Formula, Symmetry, Case, Method, Remark, Result, expt.
Sr2FeOsO6, I4/mmm, -, r²SCAN, doubtful, net magnetic moment μ 0.76 μ_B/atom, -
AlBN2, P-4m2, "(001) biaxial strain, ε = -2.4%", r²SCAN, doubtful, electron effective mass 0.49 mₑ, -
Fe3Co4PtNi4, Pmm2, -, SevenNet-0 (machine-learned potential), -, B_0 162 GPa, -
LaAgPb5, P4/mmm, "(001) biaxial strain, ε = +1.5%", PBE, -, mean atomic volume 31.3 Å^3/atom, -
HfO2, -, "2D slab, strained +1.2% along both in-plane axes", HSEsol, -, electron affinity χ 2.51 eV, -
AuCuSn2, P-3m1, +1.5% biaxial strain in the (0001) plane, PBEsol, -, mean atomic volume 20.8 Å^3/atom, -
alpha-Ga2O3, -, -, optB88-vdW, -, calculated E_g (direct) 2.946 eV, smallest direct gap 5.3 eV (α (corundum))
rock-salt CrN, Fm-3m, -, PET-OMat-S (machine-learned potential), not the ground state, B_0 201 GPa, "bulk modulus 257 GPa (powder, 300 K, synchrotron X-ray diffraction in a large-volume press)"
ordered KCl0.75Br0.25, R-3m, "(0001) biaxial strain, ε = +2%", PBEsol, -, lattice constant a 4.556 Å; c lattice constant 42.89 Å; crystal density 2.215 g/cm^3; mean nearest-neighbour distance 3.167 Å; minimum first-shell distance around K 3.154 Å; longest K–neighbour distance in the first coordination sphere 3.257 Å, -
ZrTe2, P-3m1, -, r2SCAN+rVV10, -, "near-Fermi-level density of states (DOS, window half-width ≈ 0.2 eV) 0.206 states/eV per atom; mean Fermi velocity ⟨v_F⟩ 3.992 10⁵ m/s", -
SrNbO2Se, P4/mmm, -, LDA, -, crystal density 5.794 g/cm^3; mean nearest-neighbour distance 2.296 Å; lattice constant a 4.046 Å; c lattice constant 5.104 Å; average Se-site bond length (2 nearest neighbors) 2.552 Å, -
cubic CsPbBr3, -, -, RPBE, -, Hill-averaged shear modulus G_H 7.34 GPa; VRH Young's modulus 19.02 GPa; stiffness matrix element C11 33.96 GPa; stiffness matrix element C12 6.36 GPa; stiffness matrix element C44 4.67 GPa, "C44 2.45 GPa (at 420 K, by inelastic neutron scattering, on a single crystal); CsPbBr3 (Pnma): Young's modulus 15.8 GPa"